GLLB-SC run on Cs3Bi2Br9 in P-3m1, under biaxial strain of +3% in the (0001) plane finished: calculated band-gap energy = 4.28 eV [measured: unstrained Cs3Bi2Br9 (layered vacancy-ordered perovskite, P-3m1): optical gap = 2.46 eV (powder, UV-vis reflectance)]
WC run on NbTiMo2 in Imm2, constrained to the NbWMo2 lattice finished: calculated band-gap energy = 0.00 eV
HSE06 run on LaAgOS in Cmme, on the lattice of LaAuOS finished: calculated band-gap energy = 2.53 eV
HISS run on In3P2Sb in Cm finished: calculated band-gap energy = 0.60 eV
HSE12 run on Sr4MgSe5 in R-3m, constrained to the Ca4MgSe5 lattice finished: calculated band-gap energy = 2.90 eV
B1WC run on LiGeNO in R3m finished: calculated band-gap energy = 3.90 eV
HSE06 run on Zr3B4 in Immm, on the lattice of Ti3B4 finished: calculated band-gap energy = 0.00 eV
HSE06 run on W2CSi in Pmn21 finished: calculated band-gap energy = 0.00 eV
r²SCAN run on CuPd2In in Fm-3m, on the lattice of HfPd2In finished: calculated band-gap energy = 0.00 eV
r²SCAN+rVV10 run on YBiO2S in P3m1 finished: calculated band-gap energy = 2.75 eV
PBE0 run on anticotunnite Li2O finished: calculated band-gap energy = 8.23 eV [measured: Li2O (Fm-3m): band gap = 8.0 eV]
optB88-vdW run on Sc3NiCu2 in P4/mmm, constrained to the Sc3NiZn2 lattice finished: calculated band-gap energy = 0.00 eV
DD-r²SCANH run on GaAl2N3 in Imm2, under biaxial strain of +2% in the (001) plane finished: calculated band-gap energy = 5.09 eV [measured: GaAl2N3 (alloy, P63mc): band gap = 4.87 eV (film, optical transmittance and reflectance)]
GW (G0W0@PBEsol) run on CrRu3 in Pm-3m finished: calculated band-gap energy = 0.00 eV
CAM-B3LYP run on hexagonal diamond Si in P63/mmc finished: calculated band-gap energy = 3.76 eV [measured: band gap = 1.2 eV (4-layer polytype, optical transmission)]
AM05 run on Cd5SSe3Te in R3m finished: calculated band-gap energy = 0.00 eV
TASK run on Tl2HgSiSe4 in I-42m, under biaxial strain of +3% in the (100) plane finished: calculated band-gap energy = 2.16 eV
HSE03 run on RbCs4AuP2 in R-3m finished: calculated band-gap energy = 1.11 eV
PBEsol0 run on CuInAl3GaO8 in R3m finished: calculated band-gap energy = 2.30 eV
optB88-vdW run on Ba2Zn4Bi3P in C222 finished: calculated band-gap energy = 0.00 eV
DD-RSH-CAM run on Ba2SeH2 in I4/mmm finished: calculated band-gap energy = 3.66 eV
HISS run on Ba3CaSi8 in R32 finished: calculated band-gap energy = 0.32 eV
rSCAN run on ScPt2Cu in I4/mmm finished: calculated band-gap energy = 0.00 eV
WC run on CdZn2S2Se in Imm2 finished: calculated band-gap energy = 1.04 eV
HSE06 run on α-TiCr2, under uniaxial strain of +1% in the [111] direction, other dimensions fixed finished: calculated band-gap energy = 0.00 eV
PBEsol run on Ti2TaCu3 in P2/m, constrained to the Ti2TaAl3 lattice finished: calculated band-gap energy = 0.00 eV
TM run on Ba4AsP11 in P1 finished: calculated band-gap energy = 1.39 eV
MS2 run on ZrTi2S2Se4 in P3m1, constrained to the ZrSn2S2Se4 lattice finished: calculated band-gap energy = 0.47 eV
DD-r²SCANH run on LaBiO2Br2 in P4mm, constrained to the LaBiO2Cl2 lattice finished: calculated band-gap energy = 3.59 eV
evGW@r²SCAN run on Ga2AlBSb4 in P-42m finished: calculated band-gap energy = 0.55 eV
r²SCAN+D4+SOC run on GaB4As5 in Cm finished: calculated band-gap energy = 0.76 eV
HISS run on HfScPdAu3 in Imm2 finished: calculated band-gap energy = 0.00 eV